Formula  Space group  System  Method  Remark  Result  lab value
AlInS3  Cm  -  PBE+D3(BJ)  -  a-axis length 6.302 angstrom; b-axis length 3.675 angstrom; cell parameter along the c axis 8.937 angstrom; ρ 3.818 g/cm3; average nearest-neighbour interatomic distance 2.392 angstrom; lattice parameter β (conventional cell) 90.69 degrees  -
Zn2SrGe2  I4/mmm  under 1.5 GPa  MACE-MPA-0 (machine-learned potential)  -  volume 20.3 Å³ per atom  -
Ba2GeMoO6  P4/mmm  -  DFT (PBE)  -  compression modulus 111 GPa  -
WTaC2  P4/mmm  -  PET-OMat-S (machine-learned potential)  -  elastic stiffness constant C44 125.3 GPa  -
Tl2CaSi2  P4mm  (110)-plane biaxial strain: +1%, cell clamped out of plane  revPBE+D3(BJ)  doubtful  D(E) averaged from about 0.2 eV below to about 0.2 eV above EF 0.260 states/eV per atom  -
Zn3Cd4BeTe8  Pm  -2% biaxial strain parallel to (100)  DFT (LDA)  -  electron band mass 0.10 m0  -
rock-salt TiN  Fm-3m  +2% biaxial strain in the (110) plane  MEAM (force field)  -  frequency of the lowest Γ-point optical mode (negative values denote imaginary frequencies) 484.8 1/cm  -
Ba2AlTaO6  P4/mmm  -  DFT (r2SCAN)  doubtful  hole effective mass (harmonic mean over directions) 1.529 m0  -
TiSiO4  F-43m  in the unit cell of GeSiO4  AM05  -  compression modulus 148 GPa  -
Na3AsSe4  I-43m  in the unit cell of Na3PSe4  DFT (PBEsol)  -  Poisson's ratio νH in the Hill approximation 0.351; vL (polycrystal) 3.049 km s⁻¹; polycrystalline transverse sound velocity 1.461 km s⁻¹; ΘD (elastic) 170.3 K  -
W  -  -  DFT (PBEsol)  -  volume 15.7 Å³ per atom  volume 15.85 Å³/atom (diffraction)
Ru2BiKO6  Imm2  -  rSCAN  -  magnetic moment 0.40 μB/atom  -
MoTa  R-3m  +3% biaxial strain parallel to (0001)  DFT (r2SCAN)  -  volume 17.3 Å³ per atom  -
La3ScO6  P3m1  -  DFT (PBEsol)  -  formation energy from the elements -3.45 eV/atom  -
In8CuAu  C222  -3% biaxial strain parallel to (001)  DFT (PBEsol)  -  first-shell Cu bond distance (max.) 2.726 angstrom; (001) out-of-plane strain 3.106 %  -
Sb2Se3  Pnma  -2% biaxial strain in the (100) plane  DFT (LDA)  doubtful  electron band mass 0.27 m0  unstrained Sb2Se3 (Pnma): electron mass 2.2 m_e